Computed values

When Fe3K4Cl12 in I4/m is calculated with r2SCAN+U+rVV10, the mean atomic volume is 24.7 Å^3/atom.
When Lu5Os3Ir8B2 in P3m1 is calculated with r2SCAN (remark: the magnetic order is undecided), the maximum local magnetic moment is 0.21 μ_B, the saturation magnetization is 0.00 T, the abs(P(EF)) is 0.0 % and the energy gain of the FM state over the most stable alternative spin configuration is 0.0 meV per magnetic atom.
We ran r2SCANh on LaRhO3 in Pnma and found that its formation energy per atom is -2.44 eV atom⁻¹.
We ran r2SCAN+U+rVV10 on K2NiVF6 in P4/mmm and found that its maximum local magnetic moment is 2.22 μ_B, its saturation magnetization is 0.00 T and its energy gain of the FM state over the most stable alternative spin configuration is -39 meV per magnetic atom.
When CsYMnTe3 in Cmcm is calculated with r2SCAN+rVV10, the density ρ is 5.05 g cm⁻³, the energy relative to competing phases is -16 meV atom⁻¹ and the cohesive energy per atom is 4.02 eV atom⁻¹.
We ran the learned potential PET-OMATPES, at its own relaxed structure and not DFT's on Cr2La3Ca3N7 in R3 and found that its V0 (MLIP-relaxed structure) is 15.35 Å^3/atom, its formation energy ΔEf with structures relaxed and evaluated by a machine-learned interatomic potential is -1.245 eV atom⁻¹ and its ML-potential decomposition energy (negative if stable, all structures relaxed with the same potential) is 10 meV atom⁻¹.
When Ba2CrF6 in P-1 (transition: Curie) is calculated with r2SCAN+U fit to orders, the Weiss temperature θ from a fit to spin-configuration energies is -2 K.
We ran PBE on Au2BaS2 in I4_1/amd and found that its formation energy per atom is -0.97 eV atom⁻¹.
Measurements on CoF2 (rutile, P42/mnm) find a Curie-Weiss temperature of -52.7 K (magnetic susceptibility). We ran r2SCAN+U fit to orders on CoF2 in Fm-3m and found that its magnon band width W_mag (fit to spin configurations) is 4 meV, its Weiss temperature θ from a fit to spin-configuration energies is -62 K and its mean-field T_N from exchange constants fitted to magnetic orderings is 17 K.
We ran r2SCAN+rVV10 on InCsP2 in C222_1 and found that its net magnetic moment μ is 0.00 μB per atom.
When Au2HgP2 in Cmcm is calculated with r2SCAN, the bulk modulus K is 82 GPa.
Experimentally, TiO2 (Pbca) has a band gap of 3.2 eV (brookite). When brookite TiO2 is calculated with r2SCANh, the calculated band gap Eg is 3.61 eV.
We ran a learned potential, on a structure that the potential relaxed and DFT didn't on GaNi3Li4Ge2 in R3m and found that its volume after relaxation with a machine-learning interatomic potential instead of DFT is 12.11 Å^3/atom, its MLFF formation energy E_form of the MLFF-optimised structure without DFT re-optimisation is -0.367 eV atom⁻¹ and its MLIP energy above competing phases (MLIP-relaxed structure, no DFT relaxation) is 38 meV atom⁻¹.
When CsFeO5S in P2_1 is calculated with r2SCAN, the density ρ is 3.28 g cm⁻³, the energy relative to competing phases is 41 meV atom⁻¹ and the cohesive energy per atom is 4.57 eV atom⁻¹.
Experiment gives GeSe (Pnma) a volume of 22.91 Å³/atom (diffraction). We ran r2SCAN+rVV10 on orthorhombic GeSe and found that its mean atomic volume is 23.6 Å^3/atom.
When Au3PtMg2 in P4/mmm is calculated with r2SCAN, the mean atomic volume is 16.8 Å^3/atom.
When AgLiO2 in C2/m is calculated with PBEsol, the net magnetic moment μ is 0.00 μB per atom.
When CrTlBr3 in C2/c is calculated with r2SCAN+rVV10, the mean atomic volume is 28.8 Å^3/atom.
We ran r2SCANh on FeNaO2 in Pna2_1 and found that its Eg (r2SCANh) is 4.09 eV and its r²SCANh direct–fundamental gap difference is 0.00 eV.
When SiCNBr3 in R3m is calculated with r2SCAN+D4, the net magnetic moment μ is 0.00 μB per atom.
We ran r2SCAN on Cu2FeBaAs2 in Cmcm and found that its density ρ is 6.58 g cm⁻³, its cohesive energy per atom is 3.90 eV atom⁻¹ and its DOS at EF is 0.28 per eV per atom.
When HgTi3N in Pm-3m is calculated with PBEsol, the mean atomic volume is 14.1 Å^3/atom.
We ran r2SCAN+rVV10 on InCuSrS3 in Cmcm and found that its formation energy per atom is -1.19 eV atom⁻¹.
In the lab, CrAgSe2 (ordered layered phase, R3m) shows a band gap of 0.5 eV (single crystal, optical conductivity from reflectivity). We ran r2SCAN on CrAgSe2 in P6_3mc and found that its calculated band gap Eg is 0.79 eV.
We ran r2SCAN on YTlS2 in P6_3/mmc and found that its density ρ is 5.60 g cm⁻³, its energy relative to competing phases is 41 meV atom⁻¹ and its cohesive energy per atom is 4.72 eV atom⁻¹.
As measured, As2O3 (monoclinic, P21/c) has a band gap of 4.0 eV. When As2O3 in Fdd2 is calculated with r2SCAN+D4, the calculated band gap Eg is 3.85 eV.
We ran r2SCAN on LiPd3 in Pm-3m and found that its density ρ is 9.52 g cm⁻³, its energy relative to competing phases is 38 meV atom⁻¹, its cohesive energy per atom is 3.72 eV atom⁻¹ and its DOS at EF is 1.06 per eV per atom.
When KSbB2O6 in Cc is calculated with PBE, the formation energy per atom is -2.02 eV atom⁻¹.
We ran r2SCAN on HgAuK in Imma and found that its formation energy per atom is -0.29 eV atom⁻¹.
When FeLi2O3 in Fdd2 (gap: HSE06, wavelength: 589, thickness: 500) is calculated with r2SCAN+U, the calculated Kane energy at the minimum direct band gap is 0.03 eV.
When MoNbTi in P4/nmm is calculated with r2SCAN, the mean atomic volume is 16.8 Å^3/atom.
In the lab, VLi6Cl8 (Fm-3m) shows a volume of 18.18 Å³/atom (diffraction). When Suzuki-type VLi6Cl8 is calculated with PBE, the mean atomic volume is 18.4 Å^3/atom.